First-principles data

Formula & Space group & System & Method & Remark & Result & experiment \\
\hline
AlB3GaN5 & R3m, No. 160 & - & LDA & - & mean clamped-ion dielectric constant 4.992; n_∞ (orientational average) 2.234; optical anisotropy Δn (n_e − n_o) 0.011 & - \\
C2INO & P-1, No. 2 & at 8 GPa & r2SCAN+D3(BJ) & - & mean atomic volume 14.7 Å³/atom & - \\
trirutile O6Ta2Zn & - & - & HSEsol & - & theoretical band gap E_g 4.35 eV & O6Ta2Zn (Pbcn): band gap = 4.36 eV \\
calcium nickel silicide CaNiSi & P4/nmm, No. 129 & - & HSE06 & - & formation energy per atom -0.53 eV/atom & - \\
PSe3Zn & R-3, No. 148 & - & vdW-DF2 & - & formation energy per atom -0.25 eV/atom & - \\
magnesium lead sulfide MgPb4S5 & R-3m, No. 166 & - & HSE06 & - & effective mass of electrons 0.27 m_0 & - \\
zirconium copper silicide Zr2Cu3Si & R-3m, No. 166 & - & N12 & doubtful & mean atomic volume 14.9 Å³/atom & - \\
MgHfO3 & R3c & - & LDA & - & mean atomic volume 11.0 Å³/atom & - \\
CoPt2Sn & P4/mmm & - & r2SCAN+rVV10 & not the ground state & mean atomic volume 15.3 Å³/atom & - \\
GeSiY2 & Amm2, No. 38 & - & HSE06 & - & theoretical band gap E_g 0.00 eV & - \\
spinel MgO4V2 & Fd-3m, No. 227 & +1.6% uniaxial strain along [001], other dimensions held & r2SCAN & not the ground state & mean density of states in a window of roughly ±0.4 eV centred on E_F 0.512 states/eV per atom; near-E_F spin polarization 99.74 %; largest on-site spin moment 1.655 μB; E_strain 1.803 meV atom⁻¹; uniaxial tensile stress (negative in compression) 3.353 GPa & MgO4V2 (Fd-3m): ordered moment = 0.47 μB (for V, the component along c, at a low temperature, by neutron diffraction, on a single crystal) \\
scandium bismuth antimonide Sc4BiSb3 & Cmmm, No. 65 & - & r2SCAN & without LO-TO splitting & ω_max(Γ) 242 cm^-1 & - \\
yttrium scandium indium nitride YSc2In2N5 & R-3m, No. 166 & -2.25% biaxial strain in the (0001) plane & PET-OMAD-S+D3(BJ) (machine-learned potential) & - & Tr(κ_L)/3 at 300 K 13.16 W/mK; phonon thermal conductivity perpendicular to the c-axis at 300 K 15.27 W/mK; lattice thermal conductivity parallel to c (300 K) 8.922 W/mK; directionally averaged lattice thermal conductivity at 300 K without isotope scattering 13.17 W/mK & - \\
PdCu4In intermetallic & F-43m, No. 216 & - & r2SCAN & - & formation energy per atom -0.11 eV/atom & - \\
potassium vanadium iodide KVI3 & P6_3/mmc, No. 194 & - & PBEsol+SOC & not the ground state & net magnetization 0.60 Bohr magnetons per atom & - \\
Pt2S3Te & P3m1, No. 156 & - & optB88-vdW & - & mean atomic volume 20.5 Å³/atom & - \\